First-principles data

* wolframite-type scandium tantalate in P2/c: GW (G₀W₀@HSE06) theoretical band gap 6.50 eV
* Ca2PtCu3 in R-3m: DFT (PBEsol) D(E) averaged from about 0.2 eV below to about 0.2 eV above E<sub>F</sub> 0.484 states/eV per atom, Hill shear modulus 33.82 GPa, VRH Young's modulus 90.63 GPa, C<sub>11</sub> 128.7 GPa, C<sub>12</sub> 74.13 GPa, C<sub>13</sub> 70.75 GPa
* LiMgSb in P6<sub>3</sub>mc: PET-OMat-S (machine-learned potential) ΔH<sub>f</sub> -0.49 eV atom⁻¹
* Fr2AgGaF6 in Fm-3m, +0.75% biaxial strain in the (111) plane: PET-MAD-S 1.6 (machine-learned potential) (remark: without LO-TO splitting) top zone-centre optical mode 464 1/cm
* bismuth-I, under biaxial strain of -1.6% in the (11-20) plane: DFT (PBEsol) wavenumber of the lowest-lying optical phonon at the Brillouin zone centre (negative if imaginary) 59.54 1/cm
* Mo2Sn3Sb in Fmm2: HSE06 hybrid DFT D(E) averaged from about 0.2 eV below to about 0.2 eV above E<sub>F</sub> 0.321 states/eV per atom
* Pt4VMnMo2 in Cmmm: r2SCAN meta-GGA (remark: doubtful) wavenumber of the lowest-lying optical phonon at the Brillouin zone centre (negative if imaginary) 75.33 1/cm
* MgLa2 in P4/mmm: HSE06 hybrid DFT D(E) averaged from about 0.2 eV below to about 0.2 eV above E<sub>F</sub> 0.911 states/eV per atom
* VPd<sub>6</sub>In in P4/mmm: PET-OMat-S (machine-learned potential) bulk modulus B 157 GPa
* LaCuSeTe in R-3m: evGW@r²SCAN theoretical minimum direct energy gap 1.447 eV
* Sc<sub>2</sub>AlN in P6<sub>3</sub>/mmc: HSE12s theoretical band gap 0.00 eV
* Ag<sub>2</sub>GaBSe<sub>2</sub>S<sub>2</sub> in C2: r²SCAN+D3(BJ) atomic volume 19.9 Å3/atom
* Ba<sub>2</sub>ZrSnO<sub>6</sub> in Fm-3m: HSE06 hybrid DFT theoretical band gap 5.83 eV [measured: BaZr0.5Sn0.5O3 (alloy, Pm-3m): band gap = 4.2 eV (UV-vis diffuse reflectance at room temperature)]
* K<sub>2</sub>YBiS<sub>4</sub> in P2/m: PET-OMat-S (machine-learned potential) ΔH<sub>f</sub> -1.36 eV atom⁻¹
* Xe (xenon) in P6<sub>3</sub>/mmc, 3 GPa: optB86b-vdW atomic volume 43.1 Å3/atom
* Ca<sub>3</sub>Tl<sub>3</sub>Se<sub>2</sub>SCl<sub>3</sub> in Cm: r²SCAN+rVV10 (remark: doubtful) effective mass of electrons 1.16 mₑ
* SrCd<sub>3</sub>C<sub>4</sub>N<sub>8</sub> in R-3m: r2SCAN meta-GGA maximum zone-centre vibrational frequency of the computational cell 2085 1/cm, energy relative to the composition-weighted average of CdCN<sub>2</sub> and SrCN<sub>2</sub> in their R-3m forms 15.25 meV atom⁻¹
* Sr<sub>2</sub>SBr<sub>2</sub> in R-3m: HSE06+D3 cell parameter a 4.391 Å, cell parameter along the c axis 29.77 Å, theoretical density 3.679 g/cc, mean distance to the closest neighbouring atom 3.025 Å
* CsRbCa<sub>2</sub>As<sub>2</sub> in P4mm: DFT (PBEsol) wavenumber of the lowest-lying optical phonon at the Brillouin zone centre (negative if imaginary) 45.48 1/cm, average ε<sub>∞</sub> 6.146, direction-averaged lattice contribution to the thermal conductivity at 300 K 1.339 W/(m K), κ<sub>ph</sub>(300 K) perpendicular to the c axis 1.696 W/(m K), c-axis component of the lattice thermal conductivity tensor at 300 K 0.626 W/(m K), direction-averaged lattice contribution to the thermal conductivity at 300 K with every element isotopically pure 1.354 W/(m K)
* In<sub>4</sub>NPAs<sub>2</sub> in P3m1: SevenNet-0 (machine-learned potential) C<sub>44</sub> 9.62 GPa, Poisson's ratio (Voigt–Reuss–Hill average) 0.378, empirically estimated Vickers hardness 2.075 GPa, longitudinal wave velocity of the polycrystalline aggregate 3.589 km/s, polycrystalline transverse sound velocity 1.592 km/s, Θ<sub>D</sub> (elastic) 182.8 K
* SrAu2In in R-3m: SevenNet-0 (machine-learned potential) wavenumber of the lowest-lying optical phonon at the Brillouin zone centre (negative if imaginary) 43.96 1/cm
* CuCN in P6mm, on the lattice of AuCN: r²SCAN+D3(BJ) mean distance to the closest neighbouring atom 1.432 Å
* Ge4SSeTe2 in R-3m, P = 1.5 GPa: DFT (PBEsol) (remark: without LO-TO splitting) top zone-centre optical mode 217 1/cm
* MgCdSeS in Pmm2, under biaxial strain of -2.25% in the (001) plane: HSE06 hybrid DFT theoretical minimum direct energy gap 1.805 eV, E<sub>strain</sub> 9.417 meV atom⁻¹, average of the two in-plane principal stresses (tension taken as positive) -3.367 GPa